Crystal & Symmetry & Theory & Volume [Å³/atom] & observed \\
\hline
Ce4Cu3PtIn2 & Amm2, No. 38 & GGA-PBEsol & 21.6 & - \\
Ba3Ru2ZnO9 & P-3m1, No. 164 & r²SCAN & 13.0 & - \\
TaV2Fe3 & P4/mmm, No. 123 & PET-OMat-S (machine-learned potential) & 12.6 & - \\
In3Se & R-3m, No. 166 & r²SCAN & 26.8 & - \\
Pb5MgTeSe3S2 & I4mm, No. 107 & HSE & 28.3 & - \\
LiRaAgAs2 & F222, No. 22 & GGA-PBEsol & 22.8 & - \\
Lu4SO7 & Cm, No. 8 & MACE-MPA-0+D3(BJ) (machine-learned potential) & 13.1 & - \\
BiLaO3 & R3c & HSE & 17.7 & - \\
CaYPt2 & Fm-3m & r²SCAN & 20.8 & - \\
HfNiP & P6_3/mmc, No. 194 & GGA-PBEsol & 14.1 & - \\
CdZn3Te4 & Cm, No. 8 & HSE & 30.5 & - \\
HfTiIrAl8 & I4/mmm & r2SCAN+D3(BJ)-ATM & 16.2 & - \\
NbPtCu2Ni2 & Imm2, No. 44 & GGA-PBEsol & 12.3 & - \\
Sc12Ir2Te3Se & P-6, No. 174 & GGA-PBEsol & 20.9 & - \\
Ga4AlP4As & I-4m2, No. 119 & HSE & 20.9 & - \\
Zr6NbBi & Amm2, No. 38 & r²SCAN & 22.7 & - \\
ScGeBiTe4 & R3m, No. 160 & rev-vdW-DF2 & 30.5 & - \\
Mg2La4HgSn & Pmmm, No. 47 & HSE & 30.8 & - \\
Ba2SnBi2 & Immm, No. 71 & PET-OMat-S (machine-learned potential) & 39.2 & - \\
cubic spinel Zn2GeO4 & - & SevenNet-l3i5 (machine-learned potential) & 10.8 & Zn2GeO4 (R-3): volume = 13.41 Å³/atom (diffraction) \\
BaLaF5 & P4/mmm & HSE & 15.7 & - \\
ZrW4Mo5 & P4/mmm, No. 123 & EAM (force field) & 16.5 & - \\
Ta2W & I4/mmm, No. 139 & r²SCAN & 17.2 & - \\
Pt5Al & C2/m, No. 12 & PET-OMAD-S (machine-learned potential) & 14.8 & - \\
Ni3Pt3Al2 & Fmmm, No. 69 & r²SCAN & 13.0 & - \\
Ti2TaNbO8 & Immm, No. 71 & r²SCAN & 11.2 & - \\
Ti2Si & P-62m & r²SCAN & 15.7 & - \\
LaAlO3 & Imma, No. 74 & MACE-MPA-0 (machine-learned potential) & 11.2 & LaAlO3 (Pm-3m): volume = 11.08 Å³/atom (diffraction) \\
Ti4CuNi7Al4 & P-43m, No. 215 & EAM (force field) & 14.0 & - \\
LaCoAl & Pbcm & r2SCAN+rVV10 & 19.5 & - \\
Hf5SnSb2 & I4/mcm, No. 140 & r²SCAN & 21.5 & - \\
PdAu & Pmma & EAM (force field) & 15.9 & - \\